compound  case  expt.  method  effective mass of electrons [mₑ]
2H-zinc(II) selenide  -  ZnSe (F-43m): electron mass = 0.13 m_e  HISS  0.15
β-krypton(II) fluoride  at a pressure of 8 GPa  -  MGGAC  0.89